With PBE0@PBE, we obtain for a nanosheet of orthorhombic Sb4S3Se3 (space group Pmn21, No. 31) (1 layer thick) a calculated smallest direct gap of 2.511 eV. In the lab, Sb4S3Se3 (alloy, Pnma) shows a band gap of 1.33 eV (nanostructure, optical absorption).